First-principles data

Calculations on ordered W0.5Mo0.5SbCl (space group P-6m2, No. 187) with rev-vdW-DF2 yield a volume of 21.1 Å³ per atom. Calculations on Ti5Nb5Ge6 (space group Amm2, No. 38) (+2.4% axial strain in the [100] direction) with CHGNet 0.3.0 (machine-learned potential) yield a volume of 17.2 Å³ per atom. Calculations on Mg2ZnO3 (space group P-3m1, No. 164) with PET-OMAD-S (machine-learned potential) yield a volume of 9.5 Å³ per atom. With r2SCAN, we obtain for PbCdTe2 (space group I4/mcm, No. 140) (under 3 GPa) a volume of 28.7 Å³ per atom. With PBE, we obtain for bismuth-IV ((001) biaxial strain, ε = +1%) a volume of 33.1 Å³ per atom. As measured, unstrained Bi (R-3m) has a volume of 34.99 Å³/atom (4 K, diffraction). With PBEsol, we obtain for ruthenium sesquisilicide (space group Pbcn, No. 60) a volume of 13.6 Å³ per atom. In experiments on Ru2Si3 (Pbcn), the volume is 13.45 Å³/atom (diffraction). Calculations on TaVO5 (space group Pmm2, No. 25) with MACE-MPA-0+D3(BJ) (machine-learned potential) yield a volume of 13.2 Å³ per atom. As measured, TaVO5 (Pnma) has a volume of 16.19 Å³/atom (diffraction). Calculations on zinc metasilicate ilmenite with PBEsol yield a volume of 9.0 Å³ per atom. As measured, ZnSiO3 (C2/c) has a volume of 11.05 Å³/atom (diffraction). With PBE, we obtain for Y2MoN2O2 (space group P-6m2) (at 2.5 GPa) a volume of 13.6 Å³ per atom. Calculations on silver tantalate (space group R-3c, No. 167) with MACE-MPA-0 (machine-learned potential) yield a volume of 12.5 Å³ per atom. When AgTaO3 (R3c) is measured, the volume is 12.10 Å³/atom (diffraction). Calculations on WTiSe2Te2 (space group P-6m2, No. 187) with rev-vdW-DF2 yield a volume of 23.6 Å³ per atom. Calculations on VW2 (space group Fmmm, No. 69) ((001) biaxial strain, ε = +0.8%) with PBEsol yield a volume of 15.0 Å³ per atom. Calculations on Co2NiSi6 (space group P-3m1, No. 164) (under 8 GPa) with PBEsol yield a volume of 12.1 Å³ per atom. Calculations on YAl5N6 (space group P-3m1, No. 164) (under 12 GPa) with r2SCAN yield a volume of 8.8 Å³ per atom. Calculations on HfSnS4 (space group Cmmm) with PBEsol yield a volume of 23.1 Å³ per atom. With PBEsol, we obtain for LaBiFe2O6 (space group R32, No. 155) a volume of 11.3 Å³ per atom.